DFT results

- tetragonal sodium tetrafluoroaurate (NaAuF4) in #140: DFT-PBE net magnetic moment μ 0.00 μB per atom
- monoclinic CuTaF8 in #12, spin polarization neglected: DFT-r2SCAN formation enthalpy -2.62 eV per atom
- tetragonal Ba2HfSnO6 in #123, gap: HSE06: the Bethe-Salpeter equation (on r2SCAN's bands) Bethe-Salpeter binding energy Eb of the first singlet exciton 0.303 eV, energy of the first bright exciton relative to the lowest singlet exciton 231 meV, singlet–triplet energy gap ΔEST 63.2 meV
- Sc2MgHf6 in C2/m: DFT-r2SCAN net magnetic moment μ 0.00 μB per atom
- cementite-type Cr3C: DFT-r2SCAN shear modulus 149 GPa, Young modulus 356 GPa
- Hf2Se3S in P-3m1: r2SCAN+rVV10 volumetric mass density 7.05 g/cm3, ΔE vs. competing phases 3 meV per atom, E_coh 5.70 eV per atom
- hexagonal YPt2Al3 in #191: DFT-PBE formation enthalpy -1.00 eV per atom
- hexagonal BaPb2Cl6 in #189: DFT-HSE06 calculated VBM–CBM gap 4.22 eV
- tetragonal Fe2OF4 in #139: r2SCAN+U maximum local magnetic moment 3.75 Bohr magnetons, magnetization 0.00 T, energy by which FM order is favored over the best competing order -290 meV per magnetic atom
- orthorhombic arsenic (As) in #59: DFT-r2SCAN volume 23.9 A^3/atom [observed: As (R-3m): volume = 21.53 Å³/atom (diffraction)]
- FeP2O7 in C2: r2SCAN+U volume 11.6 A^3/atom
- orthorhombic Fe2IrTcO8 in #35: DFT-r2SCAN formation enthalpy -1.40 eV per atom
- monoclinic BaCu2Ge2 in #12: DFT-r2SCAN formation enthalpy -0.34 eV per atom
- tetragonal ZrCuSiP in #129: r2SCAN+rVV10 calculated VBM–CBM gap 0.00 eV
- tetragonal LiYCoH5 in #129: DFT-HSE06 calculated VBM–CBM gap 1.36 eV
- UNb2B4 in Immm: DFT-PBEsol net magnetic moment μ 0.00 μB per atom